* Y3NbO7 (No. 65), external pressure of 20 GPa: PW91 orientationally averaged effective hole mass (harmonic average) 1.472 m_0
* MnS (No. 119): DFT-PBE atomic volume 20.7 A^3/atom; vs measured: MnS (F-43m): volume 21.95 Å³/atom (diffraction)
* TiV4Mo (No. 216), +1.6% uniaxial deformation along [001]: DFT-PBE density of states within about 0.2 eV of the Fermi energy 1.340 states/eV per atom, ΔE vs. the undeformed cell 1.068 meV per atom, longitudinal stress in uniaxial tension (+) or compression (−) 1.742 GPa
* MnFe5Sn2Ge2 (No. 8): revTPSS net spin moment 1.13 μB per atom
* Rh2CoPtAl4 (No. 123): MACE-MPA-0 (machine-learned potential) atomic volume 13.3 A^3/atom
* LiDy4FeCd2 (No. 166): SevenNet-l3i5 (machine-learned potential) lowest zone-centre optic mode frequency (negative when imaginary) 35.35 cm^-1
* Ru3HgC (Pm-3m), -3% uniaxial strain along [110]: rev-vdW-DF2 (remark: doubtful) net spin moment 0.00 μB per atom
* δ′-Ti2N, (001) plane strained biaxially by +1.5%, remaining dimensions unchanged: DFT-PBE average nearest-neighbor distance 2.049 Å, distance from titanium to the closest atom in its first coordination shell 2.049 Å, maximum distance from Ti to its first-shell neighbors 2.112 Å
* ZnSiN2 (No. 160): PBEsol+D3(BJ) orientationally averaged effective hole mass (harmonic average) 0.581 m_0
* CoPd2Pt (P2/m): DFT-PBE density of states within about 0.2 eV of the Fermi energy 1.327 states/eV per atom, ⟨v_F⟩ 2.760 10⁵ m/s, spin polarization near E_F -57.95 %, maximum local spin moment 2.021 μB
* LaY2AlO6 (No. 31): MACE-MPA-0 (machine-learned potential) (remark: without LO-TO splitting) highest-frequency Γ mode without LO–TO splitting 637 cm^-1
* SrZnNF (No. 129): SevenNet-0+D3(BJ) (machine-learned potential) atomic volume 14.0 A^3/atom